How well do first-principles methods describe C4H16As2N2O8 (P21/c)?

Volume
- calculated, r²SCAN+rVV10: 8.39 Å³/atom
- lab: 8.99 Å³/atom (293 K, diffraction)